Within DFT (PBEsol), a freestanding sheet of GeBi₂Te₄ (-0.8% in-plane biaxial strain) is found to have an energy relative to the unstrained cell of 0.977 meV/atom and a mean in-plane stress, positive in tension of -0.882 N/m. Within PBE+D3(BJ), HfAsI (P3m1) (biaxial ε∥ = -2%, (0001) plane) is found to have a lowest optical phonon at the zone centre (negative if imaginary) of 78.03 cm⁻¹ and a mean electronic relative permittivity of 13.18. Within DFT-LDA, In₂PAs (P3m1) (remark: doubtful: the gap is so narrow that the bands may be crossed or inverted) is found to have a calculated band gap of 0.09 eV. Fe₇Co (P2/m) (-3% strain applied along the [010] axis) was studied in MEAM (force field), where its volume equals 11.5 Å³ per atom. InAl₂GaO₆ (R3) (biaxial ε∥ = +3%, (0001) plane) was studied in r2SCAN meta-GGA, where its electron effective mass equals 0.31 electron masses. Within rev-vdW-DF2, Sn₆O₅Se (Amm2) is found to have an electron effective mass of 0.40 electron masses. Ga2Al2AsSb3 (Pm) was studied in r2SCAN meta-GGA (remark: doubtful: it includes the strain energy of another functional's geometry), where its formation energy equals -0.27 eV per atom. Within MACE-MPA-0 (machine-learned potential), In₄PAs₃ (Pmm2) is found to have a formation energy of -0.24 eV per atom. FeCoO₃ (R3̄) was studied in PET-OMat-S (machine-learned potential), where its shear modulus (Hill average) equals 99.38 GPa, its Young's modulus (Hill average) equals 254.0 GPa, its elastic constant C11 equals 326.7 GPa, its elastic constant C12 equals 136.5 GPa, its elastic constant C13 equals 126.5 GPa and its elastic constant C33 equals 289.1 GPa. Within DFT-LDA, Hf₂NbVO₈ (Cmm2) (-3% strain applied along the [100] axis) is found to have a largest spin moment on one atom of 1.612 μB. Measurements on WO3 (P4/ncc) find a volume of 13.74 Å³/atom (diffraction). tetragonal tungstic oxide (P4/ncc) was studied in CHGNet 0.3.0 (machine-learned potential) (remark: doubtful), where its volume equals 14.5 Å³ per atom. Na6CS (P-6m2) was studied in PET-MAD-S 1.6 (machine-learned potential), where its elastic constant C11 equals 24.88 GPa, its elastic constant C12 equals 35.29 GPa, its elastic constant C13 equals 9.64 GPa, its elastic constant C33 equals 46.44 GPa and its elastic constant C44 equals 3.36 GPa. CaFeCoO₄ (Pmmn) was studied in PBE+U, where its lattice constant a equals 5.856 Å, its lattice constant b equals 11.09 Å and its lattice constant c equals 5.048 Å. Within HSE06@PBE, GeSi₃ (R3m) (biaxial ε∥ = +1.5%, (0001) plane) is found to have a calculated smallest direct gap of 1.369 eV. Within DFT (PBEsol), titanium orthosilicate (P2) is found to have a lattice constant a of 5.822 Å, a lattice constant b of 5.333 Å, a lattice constant c of 9.237 Å, a density of 2.431 g/cm³, a mean distance to the nearest neighbour of 1.676 Å and a β of the conventional cell of 90.10 °. A freestanding sheet of Ga₂SeS was studied in WC (remark: doubtful), where its electron affinity equals 3.70 eV.